Computed values

Calculations on ordered Mg0.8Zn0.2O (space group I4/m) (+1% biaxial strain in the (001) plane) with DFT-PBEsol (remark: doubtful) yield a direction-averaged hole mass m_h (harmonic mean) of 2.381 mₑ.

Calculations on CdCl2-type nickel dichloride (-1% biaxial strain in the (0001) plane) with PET-OMat-S+D3(BJ) (machine-learned potential) (remark: without LO-TO splitting) yield a highest phonon wavenumber at q = 0 (without LO–TO splitting) of 268 cm⁻¹.

Calculations on ordered Zr0.5Ti0.5O2 (space group I-4m2) with DFT-PBE yield a cell length a of 3.919 Å, a lattice constant c of 10.26 Å, a ρ_calc of 4.278 g/cm³, a mean nearest-neighbour (NN) spacing of 1.999 Å, a shortest Ti nearest-neighbour distance of 1.987 Å and a largest Ti–ligand distance in the first coordination shell of 1.996 Å. When Zr0.5Ti0.5O2 (orthorhombic, Pbcn) is measured, the density is 5.15 g/cm³ (theoretical density from unit cell).

With hybrid DFT (HSE06), we obtain for Sn2CuSbBr8 (space group P4mm) a computed energy band gap of 1.6 eV.

Calculations on Cr3TiO6 (space group R3) (+4.5% shear strain between [1-100] and [0001]) with LDA+U yield a density of states within about 0.2 eV of the Fermi energy of 0.450 states/eV per atom, a spin polarisation near the Fermi level of 5.65 % and a largest local magnetic moment (spin contribution) of 3.183 μB.

With GFN1-xTB (tight binding), we obtain for Ge7C (space group P3m1) an atomic volume of 22 A^3/atom.

With DFT-PBEsol, we obtain for ordered Cd0.5Zn0.5Te (space group P6_3mc) (remark: doubtful: it includes the strain energy of another functional's geometry) a formation energy from the elements of -0.4 eV atom⁻¹.

Calculations on WSnO5 (space group Pm) (at 5 GPa) with DFT-PBEsol yield a computed direct band gap of 0.839 eV.

With DFT-PBE, we obtain for ZnK4AsP (space group R3m) (+3% uniaxial strain along [11-20], other dimensions held) an electron effective mass m* of 0.26 mₑ.

Calculations on Pb2Bi2Te5 (space group P-3m1) with rev-vdW-DF2 yield an atomic volume of 35 A^3/atom.

Calculations on Nb2BiTaLi4O12 (space group R3) (+1.5% uniaxial strain along [0001]) with optB88-vdW yield a direction-averaged hole mass m_h (harmonic mean) of 2.242 mₑ.

Calculations on Cu3Al4 (space group C2/m) with DFT-PBE yield an atomic volume of 15 A^3/atom.

With DFT-PBE, we obtain for a 2D sheet of stannous oxide (SnO) a lowest zone-centre optic mode frequency (negative when imaginary) of 100.5 cm⁻¹.

Calculations on cryolite-type Na3LuF6 (space group P21/c) with DFT-PBE yield a computed energy band gap of 5.8 eV.

Calculations on Heusler SnAg2Li (space group Fm-3m) with DFT-PBE yield an atomic volume of 19 A^3/atom. When it is measured, the volume is 17.90 Å³/atom (293 K, diffraction).

Calculations on 15R-zinc(II) sulfide with DFT-PBEsol yield an atomic volume of 19 A^3/atom. Measurements on it find a volume of 19.85 Å³/atom (15-layer polytype, diffraction).